Q: What does r2SCAN give for NaAu3HfTe4 (P-43m)?
A: The mass per unit volume is 7.730 g cm⁻³, the mean nearest-neighbour (NN) spacing is 2.775 Å, the lattice parameter a is 6.541 Å and the average distance from the Hf site to its 4 nearest neighbors is 2.729 Å.

Q: What does HSE06 give for α-PbBiVO5 (-0.5% uniaxial deformation along [001])?
A: The theoretical lowest direct band-gap energy E_dir is 4.033 eV.

Q: What does PBEsol+D3(BJ) give for Cu2 Hg1 Se4 Si1 (I-42m) (-4.5% biaxial strain in (001), no Poisson relaxation)?
A: The E_strained − E_unstrained is 51.48 meV atom⁻¹ and the average in-plane stress (σxx + σyy)/2 (tensile > 0) is -9.386 GPa.

Q: What does PET-OMAD-S (machine-learned potential) give for C1 N2 Zr3 (P-62m)?
A: The minimum optical phonon frequency ω_min at the Γ point (imaginary modes negative) is 69.35 cm⁻¹.

Task: estimate the HSE12 result for Mg3 O4 Zn1 (P4/mmm) (remark: doubtful: it includes the strain energy of another functional's geometry).
Answer: ΔE relative to Pm-3m 1.16 meV atom⁻¹

Q: What does PET-OMat-S (machine-learned potential) give for L12 Fe3Ga ((001) plane strained biaxially by -1%) (remark: without LO-TO splitting)?
A: The highest optical phonon frequency at Γ is 282 cm⁻¹.

Q: What does r2SCAN give for In3 La2 Sn1 (Cm)?
A: The ΔHf is -0.68 eV/atom.

Task: estimate the r2SCAN result for Se1 Te3 Zn4 (Amm2).
Answer: mass per unit volume 5.544 g cm⁻³, mean nearest-neighbour (NN) spacing 2.555 Å, lattice parameter a 4.251 Å, cell parameter along the b axis 8.496 Å, cell length c 12.00 Å and average distance from the Zn site to its 4 nearest neighbors 2.602 Å

Q: What does PBEsol give for I4 K2 Se1 (I4/mmm)?
A: The atomic volume is 41.7 Å3/atom.

Task: estimate the PBEsol result for SrRhSn (P4/nmm).
Answer: DOS within ~0.2 eV of EF 0.732 states/eV per atom, VRH shear modulus G 28.52 GPa, aggregate Young's modulus Y (VRH) 72.43 GPa, single-crystal elastic constant C11 99.83 GPa, single-crystal elastic constant C12 36.40 GPa and single-crystal elastic constant C13 34.97 GPa

Task: estimate the PBEsol result for Sr4TeSe3 (Pmmm) (remark: without LO-TO splitting).
Answer: highest optical phonon frequency at Γ 168 cm⁻¹

Q: What does HISS give for TaZnGaMg (I-4m2)?
A: The Debye temperature (elastic) is 342.3 K.

Task: estimate the r2SCAN+rVV10 result for CdMg3S4 (R3m) (at 0.5 GPa).
Answer: theoretical energy gap 2.79 eV

Task: estimate the r2SCAN result for Ge1 Hg1 Na2 Se4 (I-42m).
Answer: hole effective mass (harmonic mean over directions) 0.909 m_0

Q: What does r2SCAN+rVV10 give for CaF2-type NiSi2?
A: The DOS within ~0.2 eV of EF is 0.272 states/eV per atom, the average electron speed at the Fermi level is 6.597 10⁵ m/s, the Drude ħω_p (rms average over x, y and z) is 5.361 eV and the product of resistivity and electron mean free path, averaged over directions is 13.77 10⁻¹⁶ Ω m².
As measured, it has a plasma energy of 4.6 eV.

Q: What does r2SCAN give for Mg1 S4 W1 (P2/c) (-4.5% biaxial strain in (100), no Poisson relaxation)?
A: The minimum optical phonon frequency ω_min at the Γ point (imaginary modes negative) is 43.65 cm⁻¹.

Q: What does TASK give for chalcopyrite ZnSnN2 (I-42d)?
A: The theoretical lowest direct band-gap energy E_dir is 0.850 eV.

Q: What does LDA give for Pt2 S2 Se1 Te5 Zr2 (Cm)?
A: The DOS within ~0.4 eV of EF is 0.280 states/eV per atom.

Q: What does PET-MAD-S 1.6 (machine-learned potential) give for HfZr3N4 (Pmmm)?
A: The atomic volume is 12.0 Å3/atom.

Task: estimate the r2SCAN result for Br1 N1 Sr1 Zn1 (R-3m) (remark: without LO-TO splitting).
Answer: highest optical phonon frequency at Γ 463 cm⁻¹

Task: estimate the PBEsol result for Eu1 Ge2 Ir1 (R-3m) (remark: doubtful: differences from other cells or methods may come from unequal k-meshes, smearings or other settings; without LO-TO splitting).
Answer: highest optical phonon frequency at Γ 214 cm⁻¹

Q: What does PBEsol+U give for tetragonal SrMoO4?
A: The direction-averaged optical dielectric constant is 3.677, the mean long-wavelength refractive index is 1.918 and the optical birefringence (extraordinary minus ordinary) is 0.006.
When it is measured, the refractive index is 1.94 (scheelite, single crystal).

Q: What does SCAN give for HfNbAl4 (F-43m)?
A: The DOS within ~0.2 eV of EF is 0.382 states/eV per atom.

Task: estimate the PBEsol result for O2 Sc3 Se2 (C2/m).
Answer: bulk modulus B0 95 GPa

Q: What does rev-vdW-DF2 give for Ba2 Ir1 N1 Zn1 (P4/mmm) (under uniaxial strain of +2% in the [110] direction, other dimensions fixed) (remark: without LO-TO splitting)?
A: The highest optical phonon frequency at Γ is 783 cm⁻¹.

Q: What does DD-PBE0 give for Cs2 Mg2 S4 Sr1 (C2/m) ((001) plane strained biaxially by +1.6%)?
A: The theoretical energy gap is 4.50 eV.

Q: What does optB88-vdW+U give for Fe1 Mg1 O4 (Pnc2) (fixed MgRuO4 cell)?
A: The theoretical energy gap is 0.00 eV.

Q: What does r2SCAN+rVV10 give for Sr2TeI2 (P-3m1) (+2% biaxial strain in the (0001) plane)?
A: The atomic volume is 43.0 Å3/atom.

Task: estimate the r2SCAN result for Fe1 Rh10 Ru1 (C2/m) (remark: not the ground state).
Answer: Ru–neighbour distance averaged over the 12 closest atoms 2.669 Å and Fe–neighbour distance averaged over the 12 closest atoms 2.670 Å

Task: estimate the rVV10 result for F5 Ga1 In2 (I4mm) (+1% uniaxial deformation along [110]).
Answer: atomic volume 19.9 Å3/atom

Q: What does PBEsol give for C4 Ge1 Hf1 Zr2 (P3m1)?
A: The atomic volume is 15.0 Å3/atom.

Task: estimate the r2SCAN result for C6 Nb1 Ta3 V2 (P4mm).
Answer: DOS within ~0.4 eV of EF 0.437 states/eV per atom